Calculated properties

Within PBE, Ge3Sb5 in P4mm (remark: doubtful) is found to have an average DOS within approximately ±0.2 eV of the Fermi level of 0.306 states/eV per atom. CuAlO2 (cuprous aluminate) in R-3m, no. 166 was studied in revPBE (remark: doubtful: it includes the strain energy of another functional's geometry), where its ΔHf equals -1.71 eV atom⁻¹. Within PBEsol, V2WCN2 in Pm, no. 6 is found to have a cell volume per atom of 9.8 Å³ per atom. A two-dimensional (2D) nanosheet of MoSe2 (molybdenum diselenide) (ε = +1% along the shortest lattice translation, zero transverse strain) was studied in GFN1-xTB (tight binding) (remark: without LO-TO splitting), where its highest optical phonon frequency at Γ equals 300 cm-1. Within PBE, niobium tungsten aluminum nitride (NbWAl2N4) in P3m1, no. 156 is found to have an average DOS within approximately ±0.4 eV of the Fermi level of 0.543 states/eV per atom. the Ta-Cu compound TaCu in Pm-3m, no. 221 was studied in PBE, where its structural energy difference relative to the P63/mmc form equals -404.3 meV/atom. Within r2SCAN, Al6PAs5 in P3m1, no. 156 is found to have a computed band gap of 1.76 eV. α-tantalum was studied in LDA, where its cell volume per atom equals 17.2 Å³ per atom. In the lab, it shows a volume of 18.01 Å³/atom (diffraction). Within r2SCAN+rVV10, orthorhombic MgGeN2 in Pna21 (-3% biaxial strain in the (001) plane, other dimensions held) is found to have a hole effective mass (harmonic mean over directions) of 0.695 mₑ. thallium copper oxide (TlCuO) in Pmmm, no. 47 was studied in revTPSS (remark: doubtful: it includes the strain energy of another functional's geometry), where its ΔHf equals -0.27 eV atom⁻¹. Within PBEsol, Pb2AsNbO6 in Pmm2, no. 25 is found to have a lattice constant a of 4.024 Å, a b lattice parameter of 8.116 Å, a lattice parameter c of 4.406 Å, a mass density of 7.825 g/cm^3 and an avg. NN distance rNN of 1.997 Å. TiPtSi in Pnma (+1% biaxial strain in the (010) plane) was studied in PBEsol, where its strain energy Es equals 2.901 meV/atom and its mean in-plane stress σ∥ (positive = tensile) equals 3.133 GPa. SnSi2Ge3 in P3m1 (-0.5% uniaxial strain along [1-100]) was studied in GFN1-xTB (tight binding), where its cell volume per atom equals 24.8 Å³ per atom. Within rigid-ion Morse (force field), cubic BTO in Pm-3m, no. 221 (-0.75% biaxial strain parallel to (001)) is found to have a strain energy Es of 0.960 meV/atom and a mean in-plane stress σ∥ (positive = tensile) of -1.617 GPa. yttrium chromium germanide (YCrGe2) in Cmcm, no. 63 was studied in PBEsol, where its magnetization M equals 0.67 μB/atom. Within PET-OMat-S (machine-learned potential), the Mn-Co-Ni compound Mn3Co2Ni in P4/mmm, no. 123 (-1.6% biaxial strain parallel to (001)) is found to have a cell volume per atom of 11.7 Å³ per atom. Within GFN1-xTB (tight binding), InGa3O6 in Cm (+4.5% biaxial strain in the (010) plane, other dimensions held) is found to have a strain energy Es of 34.85 meV/atom and a mean in-plane stress σ∥ (positive = tensile) of 9.317 GPa. Within MACE-MPA-0 (machine-learned potential), LaFeSi in P4/nmm is found to have a cell volume per atom of 19.5 Å³ per atom. Within MACE-MPA-0 (machine-learned potential), cadmium aluminum oxide (Cd3Al2O6) in R3m, no. 160 (remark: without LO-TO splitting) is found to have a highest optical phonon frequency at Γ of 607 cm-1. InGaSe2 in R3m was studied in r2SCAN+rVV10, where its cell volume per atom equals 27.0 Å³ per atom. Within SevenNet-l3i5 (machine-learned potential), HfZrO4 (HZO) in Cmmm, no. 65 (-3% biaxial strain parallel to (001)) is found to have a strain energy Es of 24.45 meV/atom and a mean in-plane stress σ∥ (positive = tensile) of -10.22 GPa. rutile hafnia in P42/mnm, no. 136 was studied in CHGNet 0.3.0 (machine-learned potential) (remark: without LO-TO splitting), where its highest optical phonon frequency at Γ equals 759 cm-1. Experimentally, HfO2 (monoclinic, P21/c) has a highest zone-centre phonon of 774 cm⁻¹ (highest Raman-active mode, Raman spectroscopy). Within PBEsol, RuNi3Ge2Si2 in Pm, no. 6 is found to have an average DOS within approximately ±0.2 eV of the Fermi level of 0.254 states/eV per atom. ScAlO3 (scandium aluminate) in R3c, no. 161 (uniaxial strain ∥ [0001]: -2.4%) was studied in RPBE, where its computed minimum direct band gap equals 4.673 eV. InGa3TeSe3 in P3m1, no. 156 (6 GPa) was studied in MACE-MPA-0+D3(BJ) (machine-learned potential), where its lowest zone-centre optic mode frequency (negative when imaginary) equals 14.61 cm-1. 2H-GaCuO2 in P63/mmc, no. 194 was studied in PBE, where its computed band gap equals 0.76 eV. Experimentally, GaCuO2 (phase not stated) has an optical gap of 3.6 eV (direct absorption edge, at F and L points). tsumoite (bismuth monotelluride) (-1.6% biaxial strain parallel to (0001)) was studied in PET-MAD-S 1.6+D3(BJ) (machine-learned potential), where its cell volume per atom equals 34.4 Å³ per atom. Measurements on unstrained BiTe (P-3m1) find a volume of 33.89 Å³/atom (diffraction). Within PBEsol, Zn2SeTe in P3m1, no. 156 (ε_biax = -1.5% in the (11-20) plane, all other strains zero) is found to have an avg. NN distance rNN of 2.460 Å, a shortest Zn–neighbor distance in the first coordination shell of 2.413 Å and a longest Zn–neighbour distance in the first coordination sphere of 2.593 Å. Within r2SCAN, magnesium cadmium zinc oxide (MgCd2ZnO4) in P3m1, no. 156 is found to have a cell volume per atom of 14.0 Å³ per atom. Within rev-vdW-DF2, cadmium zinc fluoride (Cd2ZnF6) in Immm, no. 71 is found to have a conduction-band effective mass of 0.37 mₑ. the W-Nb-Mo compound WNbMo2 in C2/m, no. 12 (lattice fixed to that of TaNbMo2) was studied in LDA, where its average DOS within approximately ±0.2 eV of the Fermi level equals 0.460 states/eV per atom and its average band velocity magnitude at EF equals 7.277 10⁵ m/s. Ba3ZrTi2O9 in Cmm2 was studied in rigid-ion Morse (force field) (remark: doubtful), where its cell volume per atom equals 13.5 Å³ per atom.